{"compound": "monoclinic SiO2", "space_group": "C2/c", "system": "[001] axis strained uniaxially by -1.5%", "method": "PET-MAD-S 1.6+D3(BJ) (machine-learned potential)", "V/N [Å³/atom]": 13.5, "lab value": "unstrained SiO2 (C2/c): volume = 17.22 Å³/atom (diffraction)"}
{"compound": "trigonal Mg3H4O5", "space_group": "P-3m1", "system": "[1-100] axis strained uniaxially by +1%", "method": "r2SCAN+D3(BJ)", "CBM effective mass [m_0]": 0.45}
{"compound": "Ba2ZrPbO6", "space_group": "P4/mmm", "method": "SevenNet-l3i5 (machine-learned potential)", "compression modulus [GPa]": 126}
{"compound": "monoclinic ordered Mg0.8Zn0.2O", "space_group": "C2/m", "method": "MACE-MPA-0 (machine-learned potential)", "lowest optical-branch frequency at the BZ center (negative for an imaginary mode) [1/cm]": 136.0}
{"compound": "rhombohedral Hg2Pb3S3Se2", "space_group": "R3m", "method": "PET-OMat-S (machine-learned potential)", "remark": "without LO-TO splitting", "highest phonon wavenumber at q = 0 (without LO–TO splitting) [1/cm]": 205}
{"compound": "triclinic Mo2GaLiO8", "space_group": "P-1", "method": "DFT (r2SCAN)", "remark": "without LO-TO splitting", "highest phonon wavenumber at q = 0 (without LO–TO splitting) [1/cm]": 995}
{"compound": "cubic Ti2SrBaO6", "space_group": "Fm-3m", "method": "DFT (r2SCAN)", "remark": "doubtful", "harmonic mean of the directional hole effective masses [m_0]": 1.151}
{"compound": "rhombohedral BiP", "space_group": "R3m", "method": "DFT-PBE", "lowest optical-branch frequency at the BZ center (negative for an imaginary mode) [1/cm]": 145.4}
{"compound": "rhombohedral AlSc3GaN5", "space_group": "R3m", "method": "DFT-PBE", "formation energy from the elements [eV atom⁻¹]": -1.34}
{"compound": "NdAuPb", "space_group": "P63mc", "system": "on the lattice of NdAuSn", "method": "DFT-PBEsol", "net magnetization [μB per atom]": 1.09}
{"compound": "beta-Si3N4", "system": "P63/m symmetry prior to optimization", "method": "DFT-PBEsol", "relative energy E_rel (reference: I-43d structure) [meV/atom]": -83.98}
{"compound": "CuAu-I-type MnPt", "system": "[001] axis strained uniaxially by +1%", "method": "PET-OMat-S (machine-learned potential)", "remark": "doubtful: it relaxed to a cell whose proportions differ from the given one's by over 8%", "E(ε) − E(0) [meV/atom]": 0.552, "stress along the uniaxial loading direction (positive for tension) [GPa]": 1.151}
{"compound": "orthorhombic Sn2CuPd5", "space_group": "Pmm2", "method": "DFT-PBE", "formation energy from the elements [eV atom⁻¹]": -0.43}
{"compound": "BaCaW2O8", "space_group": "I-4", "system": "-1% biaxial strain in the (001) plane", "method": "HSE06@PBE", "calculated band gap [eV]": 6.11}
{"compound": "trigonal Ag3CsO2", "space_group": "P-3m1", "system": "biaxially strained by +0.8% in the (0001) plane", "method": "DFT-PBEsol", "V/N [Å³/atom]": 25.0}
{"compound": "FeMnP2Se6", "system": "2D sheet", "method": "DFT-PBEsol", "VBM depth below vacuum [eV]": 4.93}
{"compound": "orthorhombic ordered Ti0.5Hf0.5Si2", "space_group": "F222", "method": "DFT-PBE", "V/N [Å³/atom]": 15.3}
{"compound": "Hf4SSe7", "space_group": "P3m1", "method": "HSE06@PBE", "calculated minimum direct energy gap [eV]": 2.188}
{"compound": "Si3As4", "space_group": "P31c", "system": "-3.6% biaxial strain in the (0001) plane", "method": "DFT-PBEsol", "remark": "without LO-TO splitting", "highest phonon wavenumber at q = 0 (without LO–TO splitting) [1/cm]": 427}
{"compound": "tetragonal MnCe2N2Cl2", "space_group": "I4/mmm", "system": "+3% strain along the [001] axis, no transverse cell relaxation", "method": "DFT-PBEsol", "remark": "doubtful", "largest atomic spin magnetic moment [μ_B]": 0.512}
{"compound": "InGa2AlSb4", "space_group": "R3m", "method": "DFT (r2SCAN)", "remark": "doubtful: the gap is so narrow that the bands may be crossed or inverted", "calculated band gap [eV]": 0.04}
{"compound": "trigonal Hf2Si6C5Ge3", "space_group": "P3m1", "method": "rev-vdW-DF2", "formation energy from the elements [eV atom⁻¹]": 0.05}
{"compound": "orthorhombic TiSi", "space_group": "Cmmm", "method": "DFT-PBE", "V/N [Å³/atom]": 14.6}
{"compound": "orthorhombic GaB3N2P2", "space_group": "Amm2", "system": "pressure: 4.5 GPa", "method": "DFT-PBEsol", "V/N [Å³/atom]": 10.1}